Simulation summary

r2SCAN gives Ga2ZnO4 (space group Imma) a lattice constant a of 5.811 Å, a lattice constant b of 5.934 Å and a lattice constant c of 8.328 Å.

r2SCAN gives NiPdSr2As4 (space group Pm) a lattice constant a of 4.463 Å, a lattice constant b of 4.532 Å, a lattice constant c of 8.634 Å, a density of 6.299 g/cm³, a mean distance to the nearest neighbour of 2.647 Å and a mean distance from Sr to its 15 nearest neighbours of 3.367 Å.

r2SCAN+D3(BJ) predicts that Si on the In site (site 5 of 5) in ordered In0.625Ga0.375Se (space group P3m1) (1 in 15) has a lattice constant a of 3.904 Å, a lattice constant c of 33.11 Å, a mean distance from the doped site to its 4 nearest neighbours of 2.445 Å and a change in volume per atom of -1.017 %.

r2SCAN predicts that AgPtF6 (space group R-3) has a lattice constant a of 5.092 Å and a lattice constant c of 14.65 Å.

r2SCAN gives Ti3GeN2 (space group P6_3/mmc) a lattice constant a of 3.000 Å and a lattice constant c of 17.86 Å.

PBEsol gives BiInAu (space group R-3m) a lattice constant a of 4.562 Å, a lattice constant c of 25.63 Å, a density of 11.23 g/cm³, a mean distance to the nearest neighbour of 2.821 Å and a shortest distance between two atoms of 2.761 Å.

r2SCAN predicts that Zr on the Ti site in Al16Rh7Ti6 (space group Fm-3m) (1 in 6) has a lattice constant a of 12.08 Å, a mean distance from the doped site to its 16 nearest neighbours of 3.069 Å and a change in volume per atom of 0.932 %.

r2SCAN gives Zn on the In site in In2Pd5Ge (space group Pbam) (1 in 8) a lattice constant a of 5.626 Å, a lattice constant b of 10.82 Å, a lattice constant c of 4.197 Å, a mean distance from the doped site to its 10 nearest neighbours of 2.739 Å and a change in volume per atom of -1.321 %.

r2SCAN predicts that BiAuSr (space group P6_3/mmc) has a lattice constant a of 4.853 Å and a lattice constant c of 8.834 Å. When BiAuSr (P63/mmc) is measured, a = 4.792, c = 8.674 Å (295 K, X-ray diffraction).

PBEsol predicts that AgGdMg2 (space group I4/mmm) has a lattice constant a of 4.932 Å and a lattice constant c of 7.014 Å.

r2SCAN gives CuF3 (space group P6_322) a lattice constant a of 4.692 Å and a lattice constant c of 4.451 Å.

PBEsol gives YNaO2 (space group C2/c) a lattice constant a of 6.597 Å, a lattice constant b of 13.13 Å and a lattice constant c of 5.908 Å.

r2SCAN predicts that TiMnInS3 (space group Cmcm) (remark: not the ground state; doubtful) has a lattice constant a of 3.601 Å, a lattice constant b of 13.46 Å and a lattice constant c of 9.836 Å.

HSE06 predicts that ZnCd2Se3 (space group Imm2) has a lattice constant a of 4.224 Å, a lattice constant b of 12.71 Å, a lattice constant c of 6.014 Å, a density of 5.422 g/cm³, a mean distance to the nearest neighbour of 2.534 Å and a shortest distance between two atoms of 2.468 Å.

PBEsol predicts that Ta on the Hf site in NiCo3Hf2Si4 (space group P-4m2) (1 in 8) has a lattice constant a of 3.677 Å, a lattice constant c of 9.589 Å, a mean distance from the doped site to its 16 nearest neighbours of 2.921 Å and a change in volume per atom of -0.585 %.

r2SCAN gives Zn2Ag3Sc (space group P6_3/mmc) a lattice constant a of 4.494 Å, a lattice constant c of 11.81 Å, a density of 8.028 g/cm³, a mean distance to the nearest neighbour of 2.712 Å and a shortest distance between two atoms of 2.595 Å.